Simulation summary

crystal & symmetry & case & theory & remark & result & measured \\
\hline
Zr$_{3}$Hf$_{3}$N$_{8}$ & R-3m & - & BLYP & - & volume 13.9 A^3/atom & - \\
CoNi3B2 & Fmm2 & - & PBEsol & - & DOS within ~0.2 eV of E$_{F}$ 0.726 states/eV per atom; spin polarization near the Fermi level -14.90 %; largest local spin magnetic moment μ$_{spin}$ 0.538 μB & - \\
Fe$_{2}$PtNi & Cmmm & - & PBEsol & - & cell length a 5.125 Å; cell length b 7.309 Å; lattice parameter c 2.608 Å; density 12.43 g cm⁻³; ⟨d$_{NN}$⟩ 2.562 Å; shortest Fe nearest-neighbour distance 2.562 Å & - \\
MgCd2CoO4 & Cm & - & optB88-vdW & - & DOS within ~0.4 eV of E$_{F}$ 0.304 states/eV per atom; largest local spin magnetic moment μ$_{spin}$ 2.385 μB & - \\
SnSi$_{5}$Ge$_{6}$ & C2 & - & PBE & - & direction-averaged hole mass m$_{h}$ (harmonic mean) 0.101 m0 & - \\
orthorhombic tridymite (silica) & C222$_{1}$ & +1% (001) biaxial strain & PBE & - & volume 16.0 A^3/atom & unstrained SiO2 (C2221): volume 15.08 Å³/atom (diffraction) \\
Na2BaMgPNO8 & P3 & - & PBE0@PBE & - & calculated smallest direct gap 7.403 eV & - \\
Li$_{3}$AgCl$_{3}$Br & I4mm & - & PBE & - & volume 20.4 A^3/atom & - \\
Li$_{3}$Cu$_{5}$O$_{4}$ & C2 & - & MACE-MPA-0 (machine-learned potential) & without LO-TO splitting & top zone-centre optical mode 718 cm^-1 & - \\
ScAuZn & Cmcm & - & PBEsol & - & density 9.688 g cm⁻³; ⟨d$_{NN}$⟩ 2.731 Å; cell length a 4.382 Å; cell length b 9.032 Å; lattice parameter c 5.323 Å; average distance from the Au site to its 11 nearest neighbors 2.869 Å & - \\
CuNi3Sn2Bi & Cm & -1% uniaxial strain along [001] & PBEsol & - & distance from Bi to its farthest first-shell neighbor 2.837 Å; ⟨ε$_{⊥}$⟩ 0.402 % & - \\
IrPt$_{3}$Si$_{4}$ & Pm & - & PBEsol & - & volume 14.7 A^3/atom & - \\
PdAg$_{5}$Sn$_{2}$ & Pmm2 & +2% (100) biaxial strain & PBE & - & mean in-plane normal stress in the tension-positive convention 2.324 GPa & - \\
CaSrTi$_{2}$O$_{6}$ & Amm2 & - & rigid-ion Morse (force field) & doubtful & volume 11.7 A^3/atom & - \\
Pt2SSe3 & P2/m & - & optB88-vdW & doubtful: the average over energy may be far from the value at the Fermi level itself, and can even change the other way & DOS within ~0.4 eV of E$_{F}$ 0.224 states/eV per atom & - \\
trinickel silicide & Fm-3m & - & LDA & - & calculated electronic band gap 0.00 eV & Ni3Si (Pm-3m): band gap 0 eV (metallic, no gap) \\